| Formula | Symmetry | Case | Theory | Volume [Å³ per atom] | expt. |
|---|---|---|---|---|---|
| MoNb2Zr | P4/mmm | - | HSE06 | 18 | - |
| rocksaline MgMoN2 | - | at 6 GPa | TM | 9 | MgMoN2 (P63/mmc) at ambient pressure: volume 9.68 Å³/atom (298 K, diffraction) |
| Ba2O5Sc2 | P4/mmm | at 6 GPa | r2SCAN | 15 | - |
| AlInN4Sc2 | P3m1 | - | LDA+SOC | 13 | - |
| Ca4NSbTe | Cmcm | - | PBEsol | 25 | - |
| In3Ga2As2Sb3 | R3m | - | r2SCAN | 30 | - |
| fluorite calcium difluoride | - | +0.75% uniaxial strain along [110] | PBEsol | 13 | unstrained CaF2 (Fm-3m): volume 13.50 Å³/atom (100 K, diffraction) |
| GaI4Na3 | I4/mmm | - | r2SCAN | 34 | - |